- MgCrRh₂ (P4/mmm): HSE mean atomic volume 14.3 Å3/atom
- In2Ga4PSb5 (P3m1): GGA-PBEsol mean atomic volume 29.1 Å3/atom
- KTaN2 (Fd-3m): r²SCAN mean atomic volume 21.7 Å3/atom
- HfIr3 (Pm-3m), at 2 GPa: GGA-PBEsol mean atomic volume 15.0 Å3/atom [expt.: HfIr3 (Pm-3m) at ambient pressure: volume = 15.13 Å³/atom (diffraction)]